Simulation summary

formula, symmetry, case, method, remark, result, experiment
CaCrIrGe2, I-4m2, -, HSE06 hybrid DFT, -, electronic DOS in a window of about ±0.2 eV centered on the Fermi energy 0.241 states/eV per atom; spin polarization near the Fermi level -7.74 %; largest single-site spin moment (m_max) 3.302 μB, -
Y5ScIr3Pd3, Imm2, -, MACE-MPA-0 (machine-learned potential), -, G_VRH 34.69 GPa; Hill-averaged Young's modulus 94.40 GPa; Voigt-Reuss-Hill Poisson ratio ν_VRH 0.361; longitudinal wave speed c_L in a polycrystal 4.111 km s⁻¹; transverse sound velocity v_t of the polycrystalline aggregate 1.919 km s⁻¹; Debye temperature derived from elastic moduli 235.6 K, -
Cu2C2N2TeSe, P3m1, -, SCAN0, -, calculated lowest direct band-gap energy E_dir 3.036 eV, -
α-N, Pa-3, initial space group Pa-3, GW (G0W0 from HSE06), -, calculated band gap 14.15 eV, "N2 (Pa-3): optical gap 8.5 eV (film, 6 K, VUV absorption)"
Zr3GeP, Cmcm, -, r2SCAN meta-GGA, -, cell length a 3.739 Å; b 11.45 Å; unit-cell parameter c 9.385 Å; calculated density 6.236 g/cm³; mean nearest-neighbor separation 2.563 Å, -
AuSe, I4/m, -, r2SCAN meta-GGA, -, atomic volume 24.6 Å3/atom, AuSe (C2/m): volume 23.11 Å³/atom (diffraction)
PF3, Ama2, at 8 GPa, MACE-MPA-0+D3(BJ) (machine-learned potential), -, atomic volume 13.0 Å3/atom, -
CsGeN, P4/nmm, -, r²SCAN+SOC, -, orientationally averaged effective hole mass (harmonic average) 2.296 m0, -
Cr2B, Fddd, +1.2% equibiaxial strain in (001), SOGGA, -, electronic DOS in a window of about ±0.4 eV centered on the Fermi energy 0.833 states/eV per atom, -
InPbBi, Cm, -, PET-OMAD-S (machine-learned potential), -, atomic volume 29.9 Å3/atom, -
Cd4SSe2Te, I-4m2, -, PET-MAD-S 1.6 (machine-learned potential), -, heat of formation -0.58 eV atom⁻¹, -
Na2Ba2UO2S4, P-1, +3.6% uniaxial strain along [001], r²SCAN+D3(BJ), -, atomic volume 23.2 Å3/atom, "unstrained Na2Ba2UO2S4 (P-1): volume 22.92 Å³/atom (100 K, diffraction)"
CoCu2Sn4, C2/m, -, r2SCAN meta-GGA, -, Debye temperature derived from elastic moduli 302.6 K, -
Cu2InAlO4, P2/m, -, r²SCAN+D4, -, orientationally averaged effective hole mass (harmonic average) 1.181 m0, -
Sc3Au2Zn2In2, Cm, on the lattice of Sc3Au2Al2Zn2, DFT (PBEsol), -, electronic DOS in a window of about ±0.2 eV centered on the Fermi energy 0.576 states/eV per atom; G_VRH 54.84 GPa; Hill-averaged Young's modulus 144.3 GPa; Voigt-Reuss-Hill Poisson ratio ν_VRH 0.315; longitudinal wave speed c_L in a polycrystal 4.663 km s⁻¹; transverse sound velocity v_t of the polycrystalline aggregate 2.421 km s⁻¹, -
CsRbNiBr5, Imm2, -, r2SCAN meta-GGA, -, atomic volume 36.2 Å3/atom, -
GeO2, I4/m, -, r2SCAN meta-GGA, -, conduction-band effective mass 0.34 m0, -
Sn2Hg2SeTe3, R-3m, -, DFT (PBEsol), -, heat of formation -0.19 eV atom⁻¹, -
Lu5Ru4In, P4/mmm, -, DFT (PBEsol), -, atomic volume 19.0 Å3/atom, -
MgV2S4, Pnnm, -, SOGGA, -, orientationally averaged effective hole mass (harmonic average) 0.962 m0, -
Ba4Ca2SnGeTe8, C2/m, -, DFT (PBEsol), -, atomic volume 35.7 Å3/atom, -
Zn4Si3GeO12, P-1, at 7.5 GPa, r2SCAN meta-GGA, -, atomic volume 8.3 Å3/atom, -
Y2ScCu9, R-3m, -, DFT (PBEsol), -, atomic volume 14.8 Å3/atom, -
WRuCu, I4mm, -2% biaxial strain in the (110) plane, vdW-DF-C09, -, electronic DOS in a window of about ±0.2 eV centered on the Fermi energy 0.945 states/eV per atom; mean Fermi velocity ⟨v_F⟩ 2.264 10⁵ m/s, -
Sc2In2AlN5, R-3m, R-3m order with 25% unlike pairs, r2SCAN meta-GGA, -, heat of formation -1.07 eV atom⁻¹, -
SbAs, C2/c, -, r²SCAN+rVV10, doubtful: it includes the strain energy of another functional's geometry, configurational energy (Imm2 ordering taken as zero) 24.26 meV atom⁻¹, -
SrCrO4, Pnma, lattice parameters set to BaCrO4 values, r²SCANh, -, calculated band gap 3.57 eV, "unstrained SrCrO4 (P21/c): band gap 2.44 eV (powder, UV-visible diffuse reflectance)"
MnFe6Ge, P-6m2, +2.4% uniaxial strain along [11-20], r2SCAN meta-GGA, -, atomic volume 12.2 Å3/atom, -
Hf2Zr6ON, Fm-3m, -, TM, -, calculated band gap 0.00 eV, -
CrMn2Co, Fm-3m, +2.4% biaxial strain in the (110) plane, DFT (PBEsol), doubtful, "electronic DOS in a window of about ±0.2 eV centered on the Fermi energy 0.349 states/eV per atom; mean Fermi velocity ⟨v_F⟩ 3.250 10⁵ m/s; spin polarization near the Fermi level 23.49 %; largest single-site spin moment (m_max) 2.472 μB; magnetocrystalline anisotropy energy (MAE, easy axis positive) -0.007 meV atom⁻¹; volumetric magnetocrystalline anisotropy K_mc (positive for easy axis, negative for easy plane) -0.104 MJ/m³", -
C6H12AgN2O8, P-1, pressure: 8 GPa, DFT-LDA, "doubtful: the average over energy may be far from the value at the Fermi level itself, and can even change the other way", electronic DOS in a window of about ±0.4 eV centered on the Fermi energy 0.098 states/eV per atom, -
AlZr5C6, C2/m, -, PET-MAD-S 1.6 (machine-learned potential), without LO-TO splitting, ω_max(Γ) 682 cm-1, -